Crystal & Symmetry & System & Theory & Remark & Result & experiment \\
\hline
Ti$_{15}$Cd$_{6}$Bi$_{2}$As & No. 69 & - & OFR2 & doubtful: it includes the strain energy of another functional's geometry & formation energy -0.1 eV/atom & - \\
ordered YAs$_{0.5}$P$_{0.5}$ & No. 123 & - & GGA-PBEsol & - & density of states within about 0.2 eV of the Fermi level 0.100 states/eV per atom & - \\
Ti2S3Se & Pm & - & r²SCAN+D3(BJ) & - & mean distance from the Ti site to its 6 nearest neighbours 2.449 Å & - \\
CdAlPTe & No. 160 & - & GGA-PBEsol & - & volume 26 Å³/atom & - \\
CS$_{14}$ & No. 166 & at 0.5 GPa & r²SCAN+D3(BJ) & - & electron effective mass 0.55 m_e & - \\
Mn$_{6}$Bi$_{2}$P & No. 189 & - & MACE-MPA-0 (machine-learned potential) & - & lowest optical phonon at the zone centre (negative if imaginary) 80.26 cm⁻¹ & - \\
Rb$_{5}$AgO$_{2}$Te & No. 123 & - & HSE06 & - & calculated band gap 2.4 eV & - \\
C$_{2}$ClNO & No. 2 & - & evGW0@r²SCAN & - & calculated smallest direct gap 7.355 eV & - \\
Ti4CrN5 & R-3m & on the lattice of Hf4CrN5 & BEEF-vdW & - & density of states within about 0.2 eV of the Fermi level 0.522 states/eV per atom; spin polarisation near the Fermi level 1.86 %; largest spin moment on one atom 2.760 μB & - \\
HfZrMo2N4 & R3m & - & PET-OMat-S (machine-learned potential) & - & bulk modulus 263 GPa & - \\
VNb$_{2}$CN$_{2}$ & No. 164 & - & r²SCAN & doubtful: a missing or small moment may come from starting with too little spin, or none & volume 10 Å³/atom & - \\
manganese & No. 229 & at 10 GPa & MS1 & - & calculated band gap 0.0 eV & Mn (P4132) at ambient pressure: band gap = 0 eV (a metal, no gap) \\